First-principles data

TiTaN (space group P4/nmm) | LDA | V/N: 12.0 Å³ per atom
LaRbK2I6 (space group R3) | r²SCAN0 | V/N: 51.3 Å³ per atom
SrMgPdGe2 (space group I-4m2) | HSE03 | V/N: 20.9 Å³ per atom
disodium disulfide (space group C2/m) | PET-OMAD-S (machine-learned potential) | V/N: 20.8 Å³ per atom; vs experiment: NaS (R-3m): volume 26.23 Å³/atom (diffraction)